First-principles data

[r2SCAN] BaNiO2 (P3_121): calculated band gap = 0.9 eV
[evGW@r2SCAN] Cs2NiTeO6 (P-3m1), at 12 gigapascals: calculated band gap = 4.9 eV
[HSE06+D3] C8H20Cu2I2N4S4 (P-1), +1.5% biaxial strain in (010), no Poisson relaxation: calculated band gap = 3.3 eV
[HSE06] ZrPd5Ga (P4/mmm), uniaxial [001] strain of +2%: calculated band gap = 0.0 eV
[HSE12s] Gd2BiO2 (I4/mmm), +1% biaxial strain in the (001) plane: calculated band gap = 0.0 eV
[DD-r2SCANH] C5H8F4N2O (C2/c), under biaxial strain of +1.5% in the (001) plane: calculated band gap = 9.4 eV
[r2SCAN0] ordered Mg0.25Cd0.75Se0.5Te0.5 (Cmm2): calculated band gap = 2.6 eV
[SOGGA11-X] LaY3Ge2Mo2O16 (C2): calculated band gap = 5.8 eV
[MGGAC] In3Ga2N4As (I-4m2): calculated band gap = 0.0 eV
[optPBE-vdW] Na2ScTiSe4 (P2/m): calculated band gap = 0.0 eV
[mBJ] Sr2LuNbO6 (C2/m): calculated band gap = 4.1 eV
[HSE06+D3(BJ)] Ti3SeTe5 (P3m1): calculated band gap = 0.0 eV
[WC] Zn3S2Se (P6_3mc), at 8 gigapascals: calculated band gap = 1.9 eV
[HSE06] CuAlSSe (I2_12_12_1), +3% biaxial strain in (010), no Poisson relaxation: calculated band gap = 2.4 eV
[rVV10] SnF4 (tin(IV) fluoride) (C2/c), at 3 gigapascals: calculated band gap = 2.8 eV
[PBEsol] Fe5Sn2Si (Cmmm), uniaxial [010] strain of +3% (remark: not the ground state): calculated band gap = 0.0 eV
[MS2] Ba2CuAgSb2 (P-6m2): calculated band gap = 0.0 eV
[HSE06] Zr4SnC2Se (P-6m2), -2.25% biaxial strain in the (0001) plane: calculated band gap = 0.0 eV
[HSEsol] half-Heusler YNiBi, under biaxial strain of +1% in the (001) plane: calculated band gap = 0.2 eV
[HSE12] Fe14AlGe (Cmmm): calculated band gap = 0.0 eV
[MS-B86bl] HfVSi (P4/nmm): calculated band gap = 0.0 eV
[HSE06] α-AgGaO2 (R-3m), +1.6% uniaxial strain along [0001], other dimensions held: calculated band gap = 1.9 eV [experimental value: unstrained AgGaO2 (R-3m): optical gap = 2.4 eV (powder, optical onset)]
[vdW-DF2] Zr4Pd4In2BiSb (I-4), under biaxial strain of +1.5% in the (001) plane: calculated band gap = 0.4 eV
[HISS] Ag7Pt (C2/m): calculated band gap = 0.0 eV
[AK13] Fr2KScCl6 (Fm-3m): calculated band gap = 4.8 eV
[PBEsol] ZnSnP14 (Pnma), uniaxial [010] strain of +3%: calculated band gap = 0.7 eV [experimental value: unstrained ZnSnP14 (Pnma): band gap = 1.6 eV]
[mBEEF] Sr3MoO6 (C2/m), at 10 GPa: calculated band gap = 2.8 eV
[rev-vdW-DF2] In7GaSe4S4 (P3m1), +0.75% uniaxial strain along [0001]: calculated band gap = 0.5 eV
[v2-sregTM] Ni5Ag3In4 (P3m1): calculated band gap = 0.0 eV
[B1WC] Ga2AlN2P (Imm2), under biaxial strain of +0.5% in the (010) plane: calculated band gap = 1.1 eV
[PBEsol] Au2InSn4 (R-3m): calculated band gap = 0.0 eV
[PBEsol+SOC] Ba3FeSn2O9 (P-3m1), at 5 GPa: calculated band gap = 0.0 eV